Computed values

1. As4 Nb5 (I4/m): r2SCAN cell parameter a 9.895 angstrom, cell length c 3.469 angstrom
2. Pt1 Si1 Zr1 (Pnma): r2SCAN cell parameter a 6.629 angstrom, unit-cell edge length b 3.914 angstrom, cell length c 7.566 angstrom [observed: a = 6.597, b = 3.902, c = 7.54 Å (powder XRD, on the paper's own axes)]
3. Ge1 I3 In1 (Cmcm), point defect Mn(In), 1 out of 6: r2SCAN cell parameter a 4.343 angstrom, unit-cell edge length b 14.89 angstrom, cell length c 11.58 angstrom, relative change in volume per atom 1.062 %
4. Cl3 Np1 (P6₃/m): PBEsol cell parameter a 7.291 angstrom, cell length c 4.212 angstrom, mass per unit volume 5.881 g cm⁻³, mean NN distance 2.856 angstrom, shortest interatomic distance d_min 2.856 angstrom [observed: a = 7.42, c = 4.281 Å (Y(OH)3 type), density = 5.58 g/cm³ (given as specific gravity)]